Computed values

Task: estimate the PW91 result for LiAgBa2F6 (Fm-3m) (remark: doubtful).
Answer: hole eff. mass (directional harmonic avg.) 3.340 m0

Q: What does AM05 give for Sc4Au4SnGe3 (P-43m) (remark: doubtful: the gap is so narrow that the bands may be inverted)?
A: The hole eff. mass (directional harmonic avg.) is 0.248 m0.

Q: What does PBEsol give for Rb2CdICl3 (Immm, #71)?
A: The hole eff. mass (directional harmonic avg.) is 0.609 m0.

Task: estimate the r²SCAN result for Na2Li2AgCl3Br2 (Imm2, #44) (remark: doubtful).
Answer: hole eff. mass (directional harmonic avg.) 1.775 m0

Q: What does PBEsol give for Zn4TeSe2S (P-42m, #111)?
A: The hole eff. mass (directional harmonic avg.) is 0.220 m0, the G_Hill is 28.40 GPa, the isotropic Young's modulus in the Voigt–Reuss–Hill (VRH) scheme is 74.16 GPa, the largest normal-mode wavenumber at the simulation cell's Brillouin-zone center is 276.8 1/cm, the enthalpy of mixing ΔH_mix from the P-43m end members Zn4Se3S and Zn4Te3S is 13.52 meV per atom and the Poisson's ratio νH in the Hill approximation is 0.306.

Q: What does PBE give for Sc6TaNbO14 (C2, #5) (remark: doubtful)?
A: The hole eff. mass (directional harmonic avg.) is 1.998 m0.

Q: What does PBE+D4 give for Ga4Se3S3 (P1, #1)?
A: The hole eff. mass (directional harmonic avg.) is 0.405 m0.

Task: estimate the LDA result for a nanosheet of SnGeSe2 (Pmc21, #26) (layer count 3).
Answer: hole eff. mass (directional harmonic avg.) 0.264 m0

Q: What does PW91 give for a sheet of BAs (P3m1) (1 layer) (remark: doubtful)?
A: The hole eff. mass (directional harmonic avg.) is 0.154 m0.

Task: estimate the LDA result for Na4TaNb3O12 (Im-3m) (remark: doubtful).
Answer: hole eff. mass (directional harmonic avg.) 1.569 m0

Task: estimate the PBE+D3(BJ) result for Se5S4 (P1) (remark: doubtful).
Answer: hole eff. mass (directional harmonic avg.) 0.390 m0

In experiments on WS2 (single layer, P63/mmc), the hole mass is 0.39 m_e (monolayer, film, 300 K, parabolic fit of ARPES bands).
Task: estimate the PBE+D3(BJ) result for WS2 (P63/mmc, #194).
Answer: hole eff. mass (directional harmonic avg.) 0.634 m0

Task: estimate the LDA result for Cs2MgZnF6 (Fm-3m, #225) (remark: doubtful).
Answer: hole eff. mass (directional harmonic avg.) 2.359 m0

Task: estimate the PBEsol result for YInGa3Al3N8 (Pm, #6) (remark: doubtful).
Answer: hole eff. mass (directional harmonic avg.) 1.135 m0

Task: estimate the r2SCAN+D3(BJ) result for a nanosheet of W2S3Se (Pm, #6) (layer count 2).
Answer: hole eff. mass (directional harmonic avg.) 1.013 m0

Q: What does PBE+D3(BJ) give for AlGa3F12 (Im-3m, #229) (remark: doubtful)?
A: The hole eff. mass (directional harmonic avg.) is 3.305 m0.

Q: What does LDA give for a nanosheet of GeO (remark: doubtful)?
A: The hole eff. mass (directional harmonic avg.) is 2.922 m0.

Q: What does PBE give for a sheet of HfPt2S6 (C2/m) (2 layers)?
A: The hole eff. mass (directional harmonic avg.) is 2.657 m0.

Task: estimate the LDA result for NaLiTaNbO6 (R3, #146).
Answer: hole eff. mass (directional harmonic avg.) 2.250 m0 and enthalpy of mixing ΔH_mix from the R3 end members NaLiTa2O6 and NaLiNb2O6 1.639 meV per atom

Task: estimate the PBE result for Na2TaNbO6 (R3) (remark: doubtful).
Answer: hole eff. mass (directional harmonic avg.) 3.364 m0

Q: What does r²SCAN give for SnGeSi2O8 (C2, #5)?
A: The hole eff. mass (directional harmonic avg.) is 3.430 m0, the G_Hill is 23.40 GPa, the isotropic Young's modulus in the Voigt–Reuss–Hill (VRH) scheme is 46.96 GPa and the largest normal-mode wavenumber at the simulation cell's Brillouin-zone center is 1101 1/cm.

Task: estimate the LDA result for Sc4AlInN6 (Cmmm) (remark: doubtful: the gap is so narrow that the bands may be inverted).
Answer: hole eff. mass (directional harmonic avg.) 0.491 m0

Task: estimate the r²SCAN result for SiGe3O8 (P2, #3) (remark: doubtful).
Answer: hole eff. mass (directional harmonic avg.) 1.051 m0

Task: estimate the PBE result for W2Mo2S5Te3 (Cm).
Answer: hole eff. mass (directional harmonic avg.) 1.137 m0

Task: estimate the PBE result for beta-quartz GeO2 (P6222, #180) (remark: doubtful).
Answer: hole eff. mass (directional harmonic avg.) 3.636 m0

Q: What does PBEsol give for a sheet of Mo4TeSeS6?
A: The hole eff. mass (directional harmonic avg.) is 0.653 m0 and the enthalpy of mixing from the two-dimensional end members Mo2SeS3 and Mo2TeS3 of the same structure type is 1.371 meV per atom.

Q: What does r2SCAN+D4 give for Cu3AgBr4 (P-43m, #215)?
A: The hole eff. mass (directional harmonic avg.) is 0.666 m0, the G_Hill is 5.03 GPa, the isotropic Young's modulus in the Voigt–Reuss–Hill (VRH) scheme is 14.58 GPa, the largest normal-mode wavenumber at the simulation cell's Brillouin-zone center is 166.6 1/cm, the enthalpy of mixing ΔH_mix from the F-43m end members AgBr and CuBr is 9.378 meV per atom and the Poisson's ratio νH in the Hill approximation is 0.448.

Q: What does PBE+D3(BJ) give for In4Al3GaS3Se5 (Pm, #6)?
A: The hole eff. mass (directional harmonic avg.) is 0.313 m0 and the enthalpy of mixing ΔH_mix from the Pm end members In4Ga4S3Se5 and In4Al4S3Se5 is -12.97 meV per atom.

Task: estimate the PBEsol+D3 result for a sheet of In3Se2S (Cm) (2 layers).
Answer: hole eff. mass (directional harmonic avg.) 5.411 m0

Q: What does r²SCAN give for Sr3ZrHfSnO9 (Amm2, #38) (remark: doubtful)?
A: The hole eff. mass (directional harmonic avg.) is 1.198 m0.

Q: What does SCAN give for Ge2CO2 (I-4m2, #119)?
A: The hole eff. mass (directional harmonic avg.) is 0.632 m0.

Task: estimate the LDA result for CdMg3Te4 (Pm).
Answer: hole eff. mass (directional harmonic avg.) 0.372 m0